DFT results

Q: What does GGA-PBEsol give for a scandium dopant on a germanium site (ScGe) in alpha-cristobalite GeO₂ (space group #92) (1 out of 8) (remark: doubtful: this method may have relaxed the cell to another structure than the given one)?
A: The maximum spin magnetic moment on a single atom is 0.195 Bohr magnetons.

Q: What does HSE06+D3 give for a two-dimensional structure of InYI₆ (space group #5) (2L)?
A: The ionization potential is 7.2 eV.

Task: estimate the HISS result for a neutral vacancy on the tellurium sublattice (VTe) in Ga₂CuTe₄ (space group #111) (28-atom host supercell).
Answer: density of states N(E) averaged over approximately EF ± 0.4 eV 0.314 states/eV per atom

Q: What does BEEF-vdW give for Sr2ZnSeO6 (space group Fm-3m)?
A: The Hill shear modulus is 66.81 GPa, the VRH-averaged elastic modulus E is 169.2 GPa, the second-order elastic constant C11 is 185.3 GPa, the second-order elastic constant C12 is 88.52 GPa, the second-order elastic constant C44 is 82.94 GPa and the maximum phonon frequency at Γ (simulation cell) is 666.1 cm⁻¹.

Q: What does HSE give for the (112̄0) face of In₆Pd₂Rh (space group #164) (4.5 Å thick film) (remark: doubtful)?
A: The density of states N(E) averaged over approximately EF ± 0.2 eV is 0.495 states/eV per atom.

Q: What does r²SCAN give for a carbon dopant on a phosphorus site (CP) (next to 1 Al and 3 Ga) in Al₂Ga₂NP₃ (space group #156) (with 16.7% carbon)?
A: The unit cell dimension a is 3.556 Å, the length of lattice vector c is 12.13 Å, the average distance from the dopant site to its 4 nearest neighbors is 2.072 Å and the ΔV/V (per-atom volumes) is -6.558 %.

Task: estimate the r²SCAN result for a copper dopant on a rhodium site (CuRh) in AuRh₃La₂ (space group #166) (1 out of 12).
Answer: density of states N(E) averaged over approximately EF ± 0.4 eV 0.619 states/eV per atom

Q: What does LAK give for Co₃VZr₂ (space group #166)?
A: The calculated energy band gap is 0.0 eV.

Task: estimate the GGA-PBEsol result for Li substituting for Nb (7-fold site) in Nb5Se4 (space group I4/m) (1 in 15).
Answer: density of states N(E) averaged over approximately EF ± 0.4 eV 0.459 states/eV per atom

Q: What does r²SCAN give for the (101) surface of Ti4SiBi2 (space group I4/mcm) (4.4 Å film)?
A: The density of states N(E) averaged over approximately EF ± 0.2 eV is 1.189 states/eV per atom.

Q: What does r²SCAN give for an iron dopant on a cobalt site (FeCo) (next to 11 Co and 1 Cr) in Co₈Cr (space group #139) (1 out of 24) (remark: doubtful: the cells may be in different spin or electronic states, so their differences needn't come from the stated change)?
A: The density of states N(E) averaged over approximately EF ± 0.4 eV is 0.946 states/eV per atom, the spin polarization near EF is -16.89 %, the total magnetization of the cell is 51.43 Bohr magnetons and the maximum spin magnetic moment on a single atom is 2.903 Bohr magnetons.

Task: estimate the DFT-LDA result for a (001) surface slab of SnZrMg (approximately 8 Å thick, indexed in the ordered unit cell, with Ge on the outermost Sn sites).
Answer: density of states N(E) averaged over approximately EF ± 0.2 eV 1.132 states/eV per atom

Q: What does rev-vdW-DF2 give for a niobium dopant on a scandium site (NbSc) in Al₃MoSc₂ (space group #166) (1 out of 16)?
A: The density of states N(E) averaged over approximately EF ± 0.4 eV is 0.743 states/eV per atom.

Q: What does r²SCAN give for CuSrAs (space group #187)?
A: The density of states N(E) averaged over approximately EF ± 0.2 eV is 0.180 states/eV per atom and the mean Fermi velocity ⟨vF⟩ is 3.320 10⁵ m/s.

Task: estimate the MS-B86bl result for Rh₅Y₄Ca (space group #123).
Answer: density of states N(E) averaged over approximately EF ± 0.2 eV 0.422 states/eV per atom

Q: What does SevenNet-l3i5 (machine-learned potential) give for α-IrLi₂O₃ (space group #12)?
A: The B0 is 103 GPa.
When it is measured, the bulk modulus is 106 GPa (single crystal, synchrotron single-crystal XRD to 3.8 GPa).